{"formula": "ZrTi2VC4", "sg": "Pmmm", "case": "-3.6% biaxial strain in the (001) plane", "xc": "PET-MAD-S 1.6 (machine-learned potential)", "energy relative to the unstrained cell [meV/atom]": 49.30, "mean in-plane stress, positive in tension [GPa]": -21.86}
{"formula": "CrVO3", "sg": "R-3", "xc": "GGA-PBE", "formation energy [eV per atom]": -2.11}
{"formula": "rhombohedral Ba2BiTaO6", "case": "-1% biaxial strain in the (0001) plane", "xc": "r²SCAN", "hole mass (harmonic mean over directions) [m_e]": 0.403}
{"formula": "rutile MgF2", "case": "-4.5% uniaxial strain along [100]", "xc": "GGA-PBEsol", "remark": "without LO-TO splitting", "highest zone-center phonon [cm⁻¹]": 516, "lab value": "unstrained MgF2 (rutile, P42/mnm): highest zone-centre phonon = 511.2 cm⁻¹ (single crystal, 300 K, Raman spectroscopy)"}